Calculated properties

Calculations on a neutral Pt vacancy in SnPtS2Se2 (space group P3m1) (24-atom cell, from the pure elements) with PW91 (remark: doubtful: it includes the strain energy of another functional's geometry) yield a formation enthalpy of 3.27 eV. Calculations on Co1 Te2 Zn1 (space group R3m, rhombohedral) with MACE-MPA-0 (machine-learned potential) yield a wavenumber of the lowest-lying optical phonon at the Brillouin zone centre (negative if imaginary) of 48.31 1/cm. With GGA-PBE, we obtain for vanadium substituting for Nb in Nb1 S4 Sn1 (space group P3m1, trigonal) (1 of 4 replaced) (remark: doubtful: it includes the strain energy of another functional's geometry) a ΔE_sub of 0.51 eV. With GGA-PBEsol, we obtain for N substituting for C (N_C) (site 3 of 4) in C4 Si3 V1 (space group P3m1, trigonal) (1 of 16 replaced) an a of 3.080 Å, a lattice parameter c of 10.30 Å, an average distance from the dopant site to its 4 nearest neighbors of 1.917 Å and a volumetric strain based on volume per atom of -0.650 %. Calculations on N2 W1 (space group P6_3/mmc, hexagonal) with GGA-PBE yield a computed smallest valence-to-conduction band gap at the same k-point of 1.787 eV. Calculations on Sc5GaN6 (space group P-3m1) with HSEsol yield a computed largest eigenvalue gap in the neighborhood of the Fermi level of 1.196 eV and a computed HOMO-LUMO gap of 1.196 eV. With r²SCAN, we obtain for Al3 Co1 Rh1 Ru1 (space group Amm2, orthorhombic) an electronic density of states near the Fermi level (within about 0.2 eV) of 0.233 states/eV per atom. Measurements on KCl (Fm-3m) find a mean surface energy of 0.11 J/m² (298 K). Calculations on a (110) slab of CsCl-type KCl (8.1 Å slab) with GGA-PBE yield a surface energy of 0.18 J m⁻². Calculations on Al2 Co1 (space group P-3m1, trigonal) with MEAM (force field) (remark: doubtful: it relaxed to a cell whose proportions differ from the given one's by over 8%) yield an atomic volume of 13.9 Å3/atom. Calculations on Au3 Pt5 (space group I4/mmm, tetragonal) with GGA-PBE yield a bulk modulus of 205 GPa. Measurements on MgZnO2 (alloy, P63mc) find a band gap of 4.5 eV (film). With GGA-PBEsol, we obtain for the (110) surface of MgZnO2 (space group P4/mmm) (4.3 Å film) a computed smallest valence-to-conduction band gap at the same k-point of 2.475 eV. Calculations on a (11-20) slab of C1 Mg1 Pb1 Se1 (space group R3m, rhombohedral) (3.9 Å slab) with GGA-PBEsol yield a computed smallest valence-to-conduction band gap at the same k-point of 0.708 eV. With PET-MAD-S 1.6 (machine-learned potential), we obtain for a (100) slab of ordered GaP0.4As0.4Sb0.2 (space group Imm2, orthorhombic) (4.0 Å slab) a surface energy of 0.56 J m⁻². Calculations on a (110) slab of zinc-blende Si0.5Ge0.5 (7.9 Å film with H-terminated surfaces) with GGA-PBEsol yield a computed smallest valence-to-conduction band gap at the same k-point of 1.144 eV. Calculations on Bi substituting for Si (Bi_Si) (site 1 of 2) in alpha-Si3N4 (space group P31c, trigonal) (1 of 12 replaced) with LDA (remark: doubtful: it includes the strain energy of another functional's geometry) yield a ΔE_sub of 7.85 eV. With MACE-MPA-0 (machine-learned potential), we obtain for a (001) slab of Mg2 O3 Zn1 (space group I4/mmm, tetragonal) (12.7 Å slab) a surface energy of 0.71 J m⁻². With PET-OMAD-S (machine-learned potential), we obtain for a neutral missing C atom (V_C) in C1 N1 Ti2 (space group P-1, triclinic) (vs. pure elements, 32 atoms/cell) a formation enthalpy of 1.13 eV. With PET-OMat-S (machine-learned potential), we obtain for ordered Hf0.6Zr0.4N (space group C2/m, monoclinic) a VRH shear modulus G of 134.1 GPa, an E_Hill of 340.3 GPa and a Hill-averaged Poisson ratio of 0.269. With PBE+D3, we obtain for a neutral missing Al atom (V_Al) (site 5 of 5) in Al5 Ga1 P6 (space group P3m1, trigonal) (supercell of 36 atoms) (remark: doubtful: the moment doesn't fit the electron count, so bands are partly filled on this k-mesh) a computed largest eigenvalue gap in the neighborhood of the Fermi level of 1.298 eV and a computed HOMO-LUMO gap of 0.000 eV. Calculations on a sheet of alpha-PbO (space group P4/nmm) (2 layers) with r2SCAN+rVV10 yield a CBM depth below vacuum of 2.16 eV. Calculations on Bi substituting for Sn (Bi_Sn) in ordered Sn0.5Ge0.25Si0.25O2 (space group C2/m, monoclinic) (1 of 6 replaced) with rSCAN (remark: doubtful) yield a total spin moment m_s of the cell of 0.926 μ_B. Calculations on ordered Ta0.75Nb0.25 (space group Fm-3m, cubic) with r²SCAN yield an electronic density of states near the Fermi level (within about 0.4 eV) of 1.284 states/eV per atom and an enthalpy of mixing ΔH_mix with respect to pure Im-3m niobium and Im-3m tantalum of 5.675 meV atom⁻¹. In the lab, In (I4/mmm) shows a mean surface energy of 0.63 J/m² (generally measured just below melting point). With MACE-MPA-0 (machine-learned potential), we obtain for a (001) slab of body-centered tetragonal In (9.2 Å slab) (remark: doubtful) a surface energy of 0.35 J m⁻². With GGA-PBEsol, we obtain for a (11-20) slab of ordered In0.4Al0.6As0.8Sb0.2 (space group R3m, rhombohedral) (8.4 Å slab) an E_vac − E_VBM of 5.13 eV.